DFT results

Experiment gives AlSb (F-43m) a smallest direct gap of 2.3 eV. Within GW (G0W0@PBE), wurtzite aluminum antimonide is found to have a calculated lowest direct band-gap energy E<sub>dir</sub> of 1.710 eV.
Within r2SCAN meta-GGA, ordered In<sub>0.5</sub>Al<sub>0.5</sub>Sb (space group P-4m2) (uniaxially strained by +1.6% along [001]) is found to have a calculated lowest direct band-gap energy E<sub>dir</sub> of 0.853 eV.
Na<sub>2</sub>InScO<sub>4</sub> (space group P-3m1) was studied in GW (G0W0@PBE), where its calculated lowest direct band-gap energy E<sub>dir</sub> equals 2.408 eV.
Li2TaVO6 (space group R3) (on the lattice of Li2TaNbO6) was studied in PBEsol+U, where its calculated lowest direct band-gap energy E<sub>dir</sub> equals 2.615 eV.
Mg<sub>3</sub>Zn<sub>4</sub>O<sub>7</sub> (space group R3m) (ordering with R3m symmetry, 29% of pairs unlike) was studied in DFT (PBEsol), where its calculated lowest direct band-gap energy E<sub>dir</sub> equals 0.984 eV.
ordered Mg<sub>0.25</sub>Cd<sub>0.25</sub>Zn<sub>0.5</sub>O (space group Amm2) (uniaxially strained by +1% along [100]) was studied in DFT (PBEsol), where its calculated lowest direct band-gap energy E<sub>dir</sub> equals 0.668 eV.
Within mBJ, ordered Sc<sub>0.25</sub>Ga<sub>0.25</sub>Al<sub>0.5</sub>N (space group Pm) (ε<sub>biax</sub> = -0.8% in the (001) plane) is found to have a calculated lowest direct band-gap energy E<sub>dir</sub> of 4.469 eV.
CaZnO2 (space group R-3m) was studied in LAK, where its calculated lowest direct band-gap energy E<sub>dir</sub> equals 3.743 eV.